LDA predicts that Ge2SiN4 [Pm] (+1% uniaxial deformation along [010]) has an elastic strain energy of 1.438 meV/atom and a uniaxial tensile stress (negative in compression) of 4.108 GPa.
r2SCAN predicts that KLaHf2O6 [P4/mmm] has an atomic volume of 14 Å³ per atom.
MACE-MPA-0 (machine-learned potential) predicts that Fe5Rh4Ir [P4/m] has an elastic stiffness c44 of 116.1 GPa, an isotropic Poisson ratio (VRH) of 0.371, a polycrystalline longitudinal sound velocity of 5.088 km s⁻¹, a transverse sound velocity vt of the polycrystalline aggregate of 2.304 km s⁻¹ and a Debye temperature ΘD from the average sound velocity of 323.1 K.
LDA predicts that BaLi9Co2 [P6/mmm] (remark: doubtful: it includes the strain energy of another functional's geometry) has a formation energy of 0.3 eV/atom.
LAK predicts that Hg2BiCl [R3m] has a DOS within ~0.2 eV of EF of 0.195 states/eV per atom.
PBE predicts that SnOS [P213] (remark: doubtful) has a Hill shear modulus of 11.68 GPa, a Hill-averaged Young's modulus of 33.57 GPa, an elastic stiffness c11 of 103.8 GPa, an elastic stiffness c12 of 81.70 GPa, an elastic stiffness c44 of 12.10 GPa and an isotropic Poisson ratio (VRH) of 0.437.
PBE gives tungsten(IV) oxide [P2_1/c] a lowest zone-center optical phonon frequency (negative if imaginary) of 71.79 1/cm.
PBE+D3(BJ) gives ordered HfS0.5Se1.5 [P3m1] (uniaxial [11-20] strain of +2.4%, laterally clamped) a conduction-band effective mass of 0.46 m_0.
revPBE gives SnMoS2Se2 [P3m1] (remark: doubtful) a DOS within ~0.2 eV of EF of 0.236 states/eV per atom.
PBE predicts that InGa2Al2As5 [Cm] (+2% uniaxial strain along [010]) has a lattice constant a of 13.63 Å, a b of 4.206 Å, a lattice constant c of 10.07 Å, a mass density of 4.528 g/cc, an average nearest-neighbor distance of 2.503 Å and a d_min(As–first shell) of 2.473 Å.
r2SCAN gives ThGa12 [Fm-3m] an atomic volume of 22 Å³ per atom.
r2SCAN+rVV10 predicts that WTiGe2 [Pmm2] (remark: doubtful: it includes the strain energy of another functional's geometry) has a formation energy of -0.1 eV/atom.
r2SCAN predicts that Sr3Zr3In2C2 [P-4m2] has a lattice constant a of 4.877 Å, a lattice constant c of 10.04 Å, a mass density of 5.494 g/cc and an average nearest-neighbor distance of 2.595 Å.
PBE predicts that PtNiAl3 [P3m1] (uniaxial [1-100] strain of +1.6%, laterally clamped) has a DOS within ~0.2 eV of EF of 0.221 states/eV per atom, an elastic strain energy of 2.639 meV/atom and a uniaxial tensile stress (negative in compression) of 3.483 GPa.
GLLB-SC predicts that diniobium pentoxide [Pbam] (under an applied pressure of 10 GPa) has an orientationally averaged effective hole mass (harmonic average) of 1.824 m_0.
HSE06@PBE gives ordered Sn0.5Ge0.5O2 [Cmmm] (+3% uniaxial deformation along [100]) a calculated band-gap energy of 2.5 eV.
Measurements on TaN (ε, hexagonal, P-62m) find a band gap of 0 eV (a metal, no gap). r2SCAN+rVV10 gives tantalum(III) nitride [P6_3/mmc] a calculated band-gap energy of 0.0 eV.
PET-MAD-S 1.6 (machine-learned potential) predicts that In3PAsSb [P3m1] has an elastic stiffness c44 of 22.01 GPa, an isotropic Poisson ratio (VRH) of 0.303, a Vickers hardness HV from an empirical formula of 3.647 GPa, a polycrystalline longitudinal sound velocity of 3.988 km s⁻¹, a transverse sound velocity vt of the polycrystalline aggregate of 2.121 km s⁻¹ and a Debye temperature ΘD from the average sound velocity of 228.4 K.
PBE gives PbSi5C6 [P3m1] (-3.6% biaxial strain in the (0001) plane) a lattice constant a of 3.080 Å, a lattice constant c of 16.04 Å, a mass density of 5.289 g/cc, an average nearest-neighbor distance of 1.899 Å, a d_min(Pb–first shell) of 2.128 Å and a d_max from Pb to its first coordination shell of 2.301 Å.
PBE predicts that RuCuAl4 [I422] has a lattice constant a of 5.999 Å, a lattice constant c of 5.171 Å, a mass density of 4.863 g/cc, an average nearest-neighbor distance of 2.569 Å, a d_min(Cu–first shell) of 2.569 Å and a d_max from Cu to its first coordination shell of 2.586 Å.
PBEsol gives ordered Hf0.5Zr0.25Ti0.25N [P2/m] a DOS within ~0.2 eV of EF of 0.364 states/eV per atom.
LDA gives ordered Ga0.5Al0.5Sb [Ima2] an orientationally averaged effective hole mass (harmonic average) of 0.086 m_0 and a relative energy vs. P-4m2 ordering of -0.397 meV/atom.
PBEsol predicts that Sn5C4Ge [R3m] (at 5 GPa) has a lattice constant a of 3.571 Å, a lattice constant c of 46.55 Å, a mass density of 6.923 g/cc, an average nearest-neighbor distance of 2.202 Å, a d_min(Sn–first shell) of 2.155 Å and a d_max from Sn to its first coordination shell of 2.177 Å.
PBEsol gives Pd3AuSn2 [P-3m1] (+1% uniaxial deformation along [1-100]) an atomic volume of 17 Å³ per atom.
PBE+D3 gives ordered AlTe0.25Se0.5S0.25 [P3m1] a calculated band-gap energy of 0.7 eV.
HSE06@PBE predicts that a two-dimensional (2D) nanosheet of tungsten(IV) telluride has a VBM depth below vacuum of 4.8 eV.
PET-OMat-S (machine-learned potential) predicts that ordered In0.2Al0.8 [R-3m] has a formation energy of 0.1 eV/atom.
PBE gives Sc2O2Se [I4/mmm] a Hill shear modulus of 27.46 GPa, a Hill-averaged Young's modulus of 75.28 GPa, an elastic stiffness c11 of 223.4 GPa, an elastic stiffness c12 of 58.73 GPa and an elastic stiffness c13 of 37.45 GPa.
Experiment gives MgTiO3 (R-3) a volume of 10.25 Å³/atom (diffraction). LAK gives geikielite (magnesium titanium trioxide) [R-3] an atomic volume of 10 Å³ per atom.
LDA predicts that a two-dimensional (2D) nanosheet of Hf3TaS3Se5 (+2% in-plane biaxial strain) has a DOS within ~0.2 eV of EF of 0.311 states/eV per atom, an elastic strain energy of 7.981 meV/atom and an average in-plane stress (tensile positive) of 1.806 N/m.
WC predicts that PbCd2SSe2 [Imm2] has a calculated band-gap energy of 1.5 eV.
PBEsol predicts that Sr2RuO2S2 [I4/mmm] (under biaxial strain of -0.75% in the (110) plane) has a lattice constant a of 4.020 Å, a lattice constant c of 14.55 Å, a mass density of 5.259 g/cc, an average nearest-neighbor distance of 2.333 Å, a d_min(Ru–first shell) of 2.010 Å and a d_max from Ru to its first coordination shell of 2.010 Å.